Simulation summary

Crystal & Space group & System & experimental value & Functional & Remark & Formation energy [eV per atom] \\
\hline
Ni2TiO4 & #227 & - & - & DFT-PBEsol & - & -1.72 \\
La2YLuO6 & #156 & - & - & DFT-PBEsol & doubtful: it includes the strain energy of another functional's geometry & -3.45 \\
In5P2As2Sb & I-4m2 & - & - & DFT-PBE & doubtful: it includes the strain energy of another functional's geometry & -0.16 \\
FeNbO4 & Cmmm & - & - & DFT-PBEsol & not the ground state & -2.08 \\
HfTiO4 & C2/m & - & HfTiO4 (orthorhombic alpha-PbO2 type, disordered, Pbcn): formation enthalpy -2034 kJ/mol (powder, 298 K, oxide-melt solution calorimetry with tabulated oxide enthalpies) & DFT-PBEsol & doubtful: it includes the strain energy of another functional's geometry & -3.37 \\
Mo2SSe3 & P2/m & - & - & PET-OMat-S+D3(BJ) (machine-learned potential) & - & -0.76 \\
TaS2 & R-3m & - & TaS2 (hexagonal): formation enthalpy -354 kJ/mol (298 K) & SevenNet-l3i5 (machine-learned potential) & doubtful: it includes the strain energy of another functional's geometry & -1.00 \\
WMo3Se2Te6 & Pm & sheet, 1 layer & - & PBE+D3(BJ) & - & -0.21 \\
Zr3Si3N8 & #146 & - & - & DFT-PBE & doubtful: it includes the strain energy of another functional's geometry & -1.09 \\
ordered In0.5Ga0.5As0.5Sb0.5 & #6 & - & - & DFT-PBEsol & - & -0.14 \\
ZrTi2N3 & P-3m1 & - & - & DFT-r2SCAN & - & -1.93 \\
WMoGe2 & P-3m1 & - & - & MACE-MPA-0 (machine-learned potential) & - & 0.09 \\